Calculations on AlAgPtNi (space group F-43m) with PBEsol yield an atomic volume of 14.0 Å³/atom. With SCAN, we obtain for Sc3Si2N3O4 (space group I-4m2) (remark: doubtful) a directionally averaged hole effective mass (harmonic mean) of 1.109 m_0. Experiment gives GaSe (P-6m2) a band gap of 2.0 eV (300 K). With HSE06@PBE, we obtain for 2H ε-gallium selenide a calculated band gap of 1.52 eV. With r2SCAN+rVV10, we obtain for Zr3SnS2Se6 (space group Pm) (remark: doubtful: it includes the strain energy of another functional's geometry) a ΔHf of -1.31 eV atom⁻¹.